Calculated properties

## bismuth oxyfluoride (Pnma)
hybrid DFT (HSE06) results
computed smallest direct gap: 4.74 eV
theoretical density: 9.04 g/cm^3
energy above the lowest-energy combination of other phases: 18 meV per atom
experiment: BiOF (E0_1 type, P4/nmm): density 9.1 g/cm³; BiOF (P4/nmm): band gap 3.93 eV (powder, diffuse reflectance)

## YPd2Bi (Fm-3m), compare: mixture
RPBE results
V_RPBE: 21.59 Å3/atom
E_form (GGA-RPBE): -0.727 eV/atom